{"compound": "wurtzite cadmium(II) selenide", "space_group": "P6₃mc", "method": "DFT (PBEsol)", "cell volume per atom [Å³ per atom]": 28.2, "observed": "volume = 28.05 Å³/atom (diffraction)"}
{"compound": "Ba₂CuAgAs₂", "space_group": "Amm2", "method": "hybrid DFT (HSE06)", "cell volume per atom [Å³ per atom]": 31.4}
{"compound": "PbCdOCl₂", "space_group": "P2₁/c", "method": "hybrid DFT (HSE06)", "cell volume per atom [Å³ per atom]": 23.6}
{"compound": "Ti2Pt3S5Se5", "space_group": "Cm", "method": "rVV10", "cell volume per atom [Å³ per atom]": 21.3}
{"compound": "chalcopyrite CdSiAs2", "space_group": "I-42d", "method": "vdW-DF2", "cell volume per atom [Å³ per atom]": 27.0}
{"compound": "Be2CdSe3", "space_group": "Fdd2", "method": "PET-OMAD-S+D3(BJ) (machine-learned potential)", "cell volume per atom [Å³ per atom]": 19.4}
{"compound": "CaAg₂Se₂", "space_group": "P3̄m1", "method": "DFT (r2SCAN)", "cell volume per atom [Å³ per atom]": 23.2}
{"compound": "Cs2PdTeSe", "space_group": "Pmc21", "method": "DFT (r2SCAN)", "cell volume per atom [Å³ per atom]": 35.6}